{"compound": "Ag₂TlRbTe₂", "space_group": "P-3m1", "system": "P-3m1 ordered phase, 62% dissimilar pairs", "method": "PBEsol", "energy measured from that of the P-3m1 ordering with an unlike-pair fraction of 25% [meV atom⁻¹]": 11.66}
{"compound": "Cu₂Ag₂Co₃", "space_group": "C2/m", "method": "HSE06", "remark": "doubtful", "cell volume per atom [Å³ per atom]": 13.9}
{"compound": "MoVPtS₆", "space_group": "Cm", "system": "at 2 GPa", "method": "LDA", "calculated bandgap energy [eV]": 0.00}
{"compound": "Ag₂Cu₇", "space_group": "P-31m", "system": "[0001], [1-100] shear strain component = +3%", "method": "r²SCAN", "remark": "doubtful", "density of states within about 0.2 eV of the Fermi energy [states/eV per atom]": 0.254}
{"compound": "ordered GaP₀.₈₇₅Sb₀.₁₂₅", "space_group": "I-42m", "method": "PBEsol", "me* [m_0]": 0.15}
{"compound": "AlScAgLiSe₄", "space_group": "Aem2", "method": "PBE0", "remark": "doubtful: it includes the strain energy of another functional's geometry", "energy difference ΔE with respect to the I-4 ordered configuration [meV atom⁻¹]": 57.83}
{"compound": "BAl₃PSb₃", "space_group": "R3m", "method": "MS2", "density of states within about 0.2 eV of the Fermi energy [states/eV per atom]": 0.077}
{"compound": "Sn₂MgPbSeS₃", "space_group": "Cm", "method": "MGGAC", "mh* (harmonic average over directions) [m_0]": 0.218}
{"compound": "Cs2LiRhF6", "space_group": "Fm-3m", "method": "PBEsol", "elastic constant C44 [GPa]": 30.40, "Hill-averaged Poisson ratio": 0.396}
{"compound": "TaTi2SiC4", "space_group": "P3m1", "system": "-4.5% biaxial strain in the (10-10) plane", "method": "LDA", "density of states within about 0.2 eV of the Fermi energy [states/eV per atom]": 0.273}
{"compound": "SnTlFe₆", "space_group": "P4/mmm", "method": "OFR2", "density of states within about 0.2 eV of the Fermi energy [states/eV per atom]": 0.933, "spin polarization near EF [%]": -54.14, "largest local spin magnetic moment μ_spin [μB]": 2.592}
{"compound": "beta-cristobalite-type germania", "space_group": "I-42d", "method": "GW (G₀W₀@PBEsol)", "calculated smallest direct gap [eV]": 6.702, "lab value": "GeO2 (rutile, P42/mnm): band gap = 4.68 eV (10 K, optical absorption)"}
{"compound": "SnGa₂MgN₄", "space_group": "Pmm2", "system": "under uniaxial strain of -3.6% in the [010] direction, other dimensions fixed", "method": "LDA", "calculated smallest direct gap [eV]": 0.774}
{"compound": "ZnSnSe3", "space_group": "R-3", "method": "PBEsol", "remark": "doubtful: the gap is so narrow that the bands may be inverted", "mh* (harmonic average over directions) [m_0]": 0.367}
{"compound": "ordered Mg₀.₅Cd₀.₂₅Zn₀.₂₅Te", "space_group": "I-42m", "system": "(001) biaxial strain, ε = -2%", "method": "PBEsol", "me* [m_0]": 0.13}
{"compound": "Sr4CoAg3", "space_group": "R-3m", "method": "r2SCAN+rVV10", "remark": "not the ground state", "cell volume per atom [Å³ per atom]": 28.4}